rVV10 gives vulcanite CuTe (space group Pmmn) a unit-cell parameter a of 3.294 Å, a b of 4.047 Å and a c of 7.128 Å. As measured, CuTe (Pmmn) has a = 3.155, b = 4.092, c = 6.956 Å (diffraction, on the paper's own axes). BEEF-vdW gives luberoite (Pt₅Se₄) a unit-cell parameter a of 6.727 Å, a b of 4.719 Å, a c of 11.414 Å and a lattice angle β of 101.58 deg. Measurements on it find a = 6.584, b = 4.602, c = 11.1 Å (single crystal, X-ray diffraction, on the paper's own axes). optB86b-vdW predicts that NdIr₂ (space group Fd3̄m) has a unit-cell parameter a of 7.643 Å. In experiments on NdIr2 (Fd-3m), a = 7.605 Å (C15 Cu2Mg type). r2SCAN0 predicts that rhombohedral S has a unit-cell parameter a of 10.963 Å and a c of 4.461 Å. In experiments on it, a = 10.818, c = 4.28 Å.